Calculated properties

tetragonal Ti3FeRh2 (#123) / PET-OMat-S (machine-learned potential) / volume: 14.3 Å³/atom
Co2Pt (I4/mmm) / r2SCAN / volume: 12.4 Å³/atom
Mn3Ir (Fm-3m) / r2SCAN / volume: 14.7 Å³/atom
tetragonal La3Cu2 (#139) / r2SCAN / volume: 26.9 Å³/atom
tetragonal CaPbMo2O8 (#82) / PET-OMat-S (machine-learned potential) / volume: 14.5 Å³/atom
monoclinic In5AlAs3PSb2 (#6) / r2SCAN / volume: 29.2 Å³/atom
rhombohedral SrPbH6 (#148) / MS2 / volume: 11.7 Å³/atom
tetragonal lutetium phosphate (LuPO4) (#125) / MACE-MPA-0 (machine-learned potential) / volume: 10.6 Å³/atom; vs experiment: LuPO4 (I41/amd): volume = 11.44 Å³/atom (298 K, diffraction)
tetragonal MnGaGe (#129) / SOGGA / volume: 14.3 Å³/atom
monoclinic ordered Al0.5In0.25Ga0.25N (#8) / SevenNet-l3i5+D3(BJ) (machine-learned potential) / volume: 11.9 Å³/atom
alpha-quartz germania (#154) / r2SCAN / volume: 13.6 Å³/atom; vs experiment: volume = 13.53 Å³/atom (diffraction)
Cs3AlGa2Bi3H3 (R3) / PBEsol / volume: 29.1 Å³/atom
tetragonal Mg4Sc3Ag (#123) / SevenNet-l3i5 (machine-learned potential) / volume: 21.9 Å³/atom
monoclinic ordered TiS1.5Te0.5 (#6) / r2SCAN+D3(BJ) / volume: 21.4 Å³/atom
HfSnTaSe6 (R3) / SCAN+rVV10 / volume: 25.4 Å³/atom
Zn5CdS5Se (P2) / Stillinger-Weber (force field) / volume: 21.3 Å³/atom
BaSiO3 (R-3m) / SevenNet-l3i5+D3(BJ) (machine-learned potential) / volume: 11.9 Å³/atom
tetragonal Ag2FeCuAs2O8 (#81) / HSE06 (remark: doubtful: it relaxed to a cell whose proportions differ from the given one's by over 8%) / volume: 15.0 Å³/atom
Y3CuAg2 (P4/mmm) / HSE06 / volume: 23.3 Å³/atom
tetragonal CuIn2PSe2 (#119) / SevenNet-0 (machine-learned potential) / volume: 25.7 Å³/atom
tetragonal LiZn3Sc8Ni4 (#139) / PET-OMat-S (machine-learned potential) / volume: 17.4 Å³/atom
tetragonal LaIr2GeSi (#107) / PBEsol / volume: 17.7 Å³/atom
AuCl2 (Cmce) / HSE06+D3(BJ) / volume: 24.6 Å³/atom; vs experiment: AuCl2 (P-1): volume = 25.38 Å³/atom (diffraction)
UN (Fm-3m) / MS-B86bl / volume: 14.0 Å³/atom; vs experiment: volume = 14.62 Å³/atom (diffraction)